Simulation summary

RPA@r²SCAN gives NbRuGe (P-6m2) a formation enthalpy of -0.42 eV per atom. HSE06 hybrid DFT predicts that RbLaPbF6 (P3) has a volume of 16.5 Å^3/atom. HSE06 hybrid DFT gives Mg3Hg2ZnSe6 (P3m1) a calculated electronic band gap of 1.04 eV. PET-OMAD-S (machine-learned potential) gives IrPt (P4/nmm) (remark: without LO-TO splitting) a highest-frequency Γ mode without LO–TO splitting of 209 cm^-1. r²SCAN+rVV10 predicts that lithium fluoride (I4/mmm) (remark: doubtful: two programs disagree under rVV10) has a volume of 10.1 Å^3/atom. In experiments on LiF (Fm-3m), the volume is 8.17 Å³/atom (diffraction). HSE06 hybrid DFT gives TiMoCu6 (P4/mmm) (remark: doubtful: it includes the strain energy of another functional's geometry) a formation enthalpy of 0.28 eV per atom. HSE06 hybrid DFT gives WMo6 (R-3m) a formation enthalpy of 0.00 eV per atom. DFT (PBEsol) gives LaAuSO2 (P21) (-3.6% biaxial (001) strain at constant perpendicular cell length) (remark: without LO-TO splitting) a highest-frequency Γ mode without LO–TO splitting of 578 cm^-1. r2SCAN meta-GGA predicts that AlB4P3As2 (R3m) (3 GPa) has a unit-cell parameter a of 3.369 angstrom, a lattice constant c of 42.14 angstrom, a ρ_calc of 3.765 g/cm^3, a mean nearest-neighbour (NN) spacing of 2.009 angstrom, a minimum first-shell distance around P of 1.944 angstrom and a distance from P to its farthest first-shell neighbor of 2.039 angstrom. r2SCAN meta-GGA gives RhNiAs (F-43m) a resistivity ρ at 300 K of 13.9 micro-ohm cm. DFT (PBEsol) predicts that PdTeSe4 (C2/m) (remark: doubtful: it includes the strain energy of another functional's geometry) has a formation enthalpy of -0.08 eV per atom. PET-MAD-S 1.6 (machine-learned potential) predicts that Ta3WN4 (P-6m2) has a wavenumber of the lowest-lying optical phonon at the Brillouin zone centre (negative if imaginary) of 89.58 cm^-1. HISS gives B20 manganese monogermanide a calculated electronic band gap of 0.00 eV. Experiment gives MnGe (P213) a band gap of 0 eV (a metal, no gap). DFT (PBEsol) gives Sr3BeN2O (P4/mmm) a single-crystal elastic constant C13 of 41.60 GPa, a single-crystal elastic constant C33 of 181.3 GPa, a single-crystal elastic constant C44 of 17.41 GPa, a VRH Poisson's ratio of 0.306, an aggregate compressional wave velocity V_P of 5.399 km s⁻¹ and an aggregate shear-wave velocity V_S of 2.856 km s⁻¹. DFT-LDA gives GdYO2F2 (C2/m) a magnetic moment per atom of 1.17 μB per atom. r2SCAN meta-GGA predicts that ScGa2AlN4 (I-4) has a hole effective mass m_h* harmonically averaged over directions of 2.652 m_0. rev-vdW-DF2 predicts that L12 Ag3Mg (Pm-3m) (remark: doubtful) has an average Fermi velocity of 12.08 10⁵ m/s. mBEEF predicts that Nb3Fe (Fm-3m) (remark: doubtful: a missing or small moment may come from starting with too little spin, or none) has a volume of 15.5 Å^3/atom. r2SCAN meta-GGA predicts that Nb3In (Pm-3n) has a unit-cell parameter a of 5.309 angstrom, a ρ_calc of 8.733 g/cm^3, a mean nearest-neighbour (NN) spacing of 2.733 angstrom, a minimum first-shell distance around Nb of 2.655 angstrom and a distance from Nb to its farthest first-shell neighbor of 3.251 angstrom. In the lab, it shows a = 5.303 Å (A15, high-pressure synthesised). DFT (PBEsol) predicts that TaVNi6 (Cmmm) (+3% [100] uniaxial strain, lateral dimensions fixed) has a N(E) within ~0.2 eV of E_F of 0.572 states/eV per atom, a strain energy of 12.29 meV per atom and a uniaxial stress (+ tensile, − compressive) of 11.09 GPa. PBEsol+D3(BJ) gives germanium phosphide (P-6m2) a N(E) within ~0.2 eV of E_F of 0.385 states/eV per atom, an average Fermi velocity of 11.39 10⁵ m/s and a total energy with respect to the P-3m1 structure of 150.1 meV per atom. r2SCAN meta-GGA gives Cu3AgBr4 (P-43m) an electron band mass of 0.19 m_0. r2SCAN meta-GGA gives Ga5P2As2Sb (Imm2) an aggregate compressional wave velocity V_P of 5.246 km s⁻¹, an aggregate shear-wave velocity V_S of 3.082 km s⁻¹ and a Debye temperature Θ_D from the average sound velocity of 358.5 K. MACE-MPA-0 (machine-learned potential) predicts that Zr4PdAg3 (P4/mmm) has a polycrystalline shear modulus in the Voigt-Reuss-Hill approximation of 27.93 GPa, a Young's modulus (Voigt–Reuss–Hill average) of 77.02 GPa, a single-crystal elastic constant C11 of 122.1 GPa, a single-crystal elastic constant C12 of 89.77 GPa, a single-crystal elastic constant C13 of 98.97 GPa and a single-crystal elastic constant C33 of 141.2 GPa. DFT-LDA gives AlGaPN (I-4m2) a volume of 12.6 Å^3/atom. r2SCAN meta-GGA gives copper(III) fluoride (P6322) (ε_biax = -3% in the (10-10) plane) a strain energy of 9.596 meV per atom and a mean biaxial stress (tension positive) of -4.830 GPa. r2SCAN meta-GGA gives VGaO3 (R-3) a wavenumber of the lowest-lying optical phonon at the Brillouin zone centre (negative if imaginary) of 172.7 cm^-1. MACE-MPA-0 (machine-learned potential) predicts that KO4Cl (I-42m) has a volume of 18.4 Å^3/atom. Measurements on KO4Cl (Pnma) find a volume of 14.80 Å³/atom (120 K, diffraction). DFT-LDA gives ordered Mg0.75Hg0.25O (C2/m) (remark: doubtful: it includes the strain energy of another functional's geometry) a formation enthalpy of -2.35 eV per atom. PET-OMAD-S (machine-learned potential) predicts that ZrTi4MoN6 (P3m1) has a wavenumber of the lowest-lying optical phonon at the Brillouin zone centre (negative if imaginary) of 100.2 cm^-1. HSE06 hybrid DFT gives Tl2HgSiSe4 (I-42m) (0.5 GPa) a calculated electronic band gap of 1.41 eV. r²SCAN+SOC gives Ag4Au2TaNbSe8 (P-4m2) a volume of 29.2 Å^3/atom.